First-principles data

According to r2SCAN, MnAu7 (space group I4/mmm) has a magnetic moment of 0.56 μB per atom.

At the r2SCAN level, La2FeIr3As4 (space group P-4m2) shows a magnetic moment of 0.00 μB per atom.

At the r2SCAN level, Sr2PdAlO6 (space group No. 166) shows a magnetic moment of 0.10 μB per atom.

According to r2SCAN, Cr2Ni6Ir (space group No. 69) has a magnetic moment of 0.00 μB per atom.

According to r²SCAN+U, Ni3B7O13Cl (space group F-43c) has a magnetic moment of 0.00 μB per atom.

At the r2SCAN level, RbZnPuF6 (space group No. 74) shows a magnetic moment of 0.56 μB per atom.

According to r²SCAN+rVV10, Fr2VSe3 (space group No. 63) has a magnetic moment of 0.17 μB per atom.

According to r2SCAN, tetragonal Cs2AgF4 has a magnetic moment of 0.14 μB per atom. In the lab, Cs2AgF4 (Cmce) shows a saturation moment per atom of 0.1286 μB (saturation magnetization).

At the r²SCAN+U level, BaSr7CoFe7O24 (space group No. 160) shows a magnetic moment of 0.78 μB per atom.

At the r²SCAN+rVV10 level, Cs2ReCl6 (space group Fm-3m) shows a magnetic moment of 0.00 μB per atom.

According to r2SCAN, HfAu2 (space group No. 139) has a magnetic moment of 0.06 μB per atom.

At the r²SCAN+rVV10 level, Rb3MgPa3S8 (space group No. 166) shows a magnetic moment of 0.27 μB per atom.

At the r2SCAN level, HfTiZnAl (space group No. 99) shows a magnetic moment of 0.27 μB per atom.

At the r2SCAN level, Sc4Co2CuZn (space group R-3m) shows a magnetic moment of 0.11 μB per atom.

At the r2SCAN level, Ca2NiIrN2 (space group No. 47) shows a magnetic moment of 0.00 μB per atom.

According to r²SCAN+U, Ra3CoTa2O9 (space group No. 164) has a magnetic moment of 0.00 μB per atom.

According to r2SCAN, TaCrP4 (space group No. 8) has a magnetic moment of 0.00 μB per atom.

At the r2SCAN level, VPd12Al3 (space group No. 123) shows a magnetic moment of 0.00 μB per atom.

According to r2SCAN, Nb3Fe5B2 (space group No. 127) has a magnetic moment of 0.04 μB per atom.

At the r²SCAN+U level, RbSrUO4 (space group No. 107) shows a magnetic moment of 0.00 μB per atom.

At the r2SCAN level, HfCo3B (space group Pm-3m) shows a magnetic moment of 0.00 μB per atom.

At the r²SCAN+rVV10 level, BaCe2Se3 (space group No. 164) shows a magnetic moment of 0.00 μB per atom.

At the r²SCAN+U+rVV10 level, Rb2MnI2Cl4 (space group No. 139) shows a magnetic moment of 0.33 μB per atom.

According to r2SCAN, Na3LiNp2O6 (space group P-1) has a magnetic moment of 0.00 μB per atom.

At the r²SCAN+rVV10 level, La3IrAs (space group Cmcm) shows a magnetic moment of 0.07 μB per atom.

At the r2SCAN level, CrNi8Ir2 (space group No. 12) shows a magnetic moment of 0.17 μB per atom.

According to r2SCAN, MnIrGa (space group Pnma) has a magnetic moment of 0.00 μB per atom.

At the r2SCAN level, Co4Rh (space group No. 87) shows a magnetic moment of 1.78 μB per atom.

According to r²SCAN+U, NaMoF4 (space group No. 14) has a magnetic moment of 0.00 μB per atom.

At the r2SCAN level, MnFeGa (space group No. 194) shows a magnetic moment of 1.96 μB per atom.

According to r²SCAN+rVV10, TlCu(SO4)(OH) (space group No. 11) has a magnetic moment of 0.00 μB per atom.

According to r²SCAN+U, BaSr2VF8 (space group No. 10) has a magnetic moment of 0.00 μB per atom.